Calculated properties

MnCo₃Ni₄Ge₄ [P-3m1, #164] | r2SCAN | modulus of rigidity (G): 64 GPa | elastic modulus (E): 171 GPa
HfO2 [Pbcn] | r2SCAN | atomic volume: 12.2 Å3/atom [experiment: HfO2 (P21/c): volume = 11.53 Å³/atom (diffraction)]
pyrochlore Y₂Mn₂O₇ | HSE06 | calculated direct band gap: 2.71 eV
double perovskite Ca₂FeOsO₆ [P2₁/c, #14] | r2SCAN+U | theoretical density: 6.16 g/cm3 | energy relative to competing phases: -37 meV atom⁻¹
Cs₉In₅Si₇O₂₆ [P1, #1] | r2SCANh | calculated direct band gap: 2.80 eV | theoretical density: 4.85 g/cm3 | energy relative to competing phases: 71 meV atom⁻¹
K₂Hg₂O₂(O₂) [Cmmm, #65] | HSE06 | calculated direct band gap: 1.44 eV
Y₂Te₂S [Cmcm, #63] | r2SCAN+rVV10 | atomic volume: 28.3 Å3/atom
Ge₃O₅ [P2₁/c, #14] | r2SCAN+rVV10 | atomic volume: 10.7 Å3/atom
Y₂Ge₃N₄ [Pma2, #28] | r2SCAN | atomic volume: 14.9 Å3/atom
CaMoO3 [Pbcm], bands: r2scan, kelvin: 600 | r2SCAN+DMFT on the frontier bands at 600 K | instantaneous local moment √⟨m_z²⟩ from DMFT for the frontier bands: 1.58 μ_B
LaCr₃ [R-3m, #166] | r2SCAN | atomic volume: 20.8 Å3/atom
CoGaSb₂ [Cmcm, #63] | r2SCAN+rVV10 | calculated E_gap: 0.00 eV
Cr₄BO₈ [Pnma, #62] | r2SCAN+U (remark: the magnetic order is undecided) | net magnetization: 0.85 μB/atom
Au2SnS4 [P-1], no spin | r2SCAN+rVV10 | calculated direct band gap: 1.37 eV
LaMn₂Si₂(103) slab [I4/mmm, #139] | r2SCAN | WF: 3.55 eV
Cu₂CoSe₃ [Cm, #8] | r2SCAN+rVV10 (remark: the magnetic order is undecided) | net magnetization: 0.00 μB/atom